Calculated properties

[PBEsol] CuZnS4 (P21/c), (001) surface, 11.9 Å film: work function = 5.14 eV
[WC] Ge4 Ta1 W1 (#65), (100) surface, 7.1 Å thick: density of states within about 0.2 eV of the Fermi level = 0.737 states/eV per atom
[PBE+D3(BJ)] ordered In0.5Ga0.5Se (#164), nanosheet, 3 ML: cleavage energy = 0.30 J/m2
[HSE06] beta-Sn3N4 (P63/m): theoretical band gap = 1.38 eV [experiment: Sn3N4 (γ, spinel, Fd-3m): band gap = 1.6 eV (direct, approximate)]
[SevenNet-l3i5 (machine-learned potential)] Cd1 Mg1 S3 Zn1 (#36): bulk modulus = 57 GPa
[revPBE] H1 In1 O2 (#31): theoretical band gap = 2.20 eV [experiment: optical gap = 3.7 eV (at an unstated temperature, by diffuse reflectance, on a powder)]
[PBE] Ca1 O6 V2 (#12), (110) surface, 3.4 Å thick: theoretical smallest direct gap = 2.688 eV
[PBEsol] ordered Zr0.5Ti0.5Si2 (#22), (110) surface, 6.4 Å thick: surface energy = 2.25 J/m2
[PBEsol] Ag1 Au1 Pt2 (#12), (010) surface, 8.4 Å thick: work function = 5.03 eV
[PBE] N1 Ta1 (#194), (10-10) surface, 5.0 Å thick (remark: doubtful: it includes the strain energy of another functional's geometry): surface energy = 2.33 J/m2
[PBEsol] Cd1 Se1, (110) slab, thickness t ≈ 9 Å: lattice constant a = 4.306 Å, lattice constant b = 6.090 Å, mean distance to the nearest neighbour = 2.590 Å, height between the outermost atoms = 6.904 Å
[LDA] S5 Se1 Sn3 (#156), neutral vacant sulfur site (Va_S) (site 2 of 5), 36-atom supercell, referenced to the pure elements (remark: doubtful: it includes the strain energy of another functional's geometry): formation energy = 1.87 eV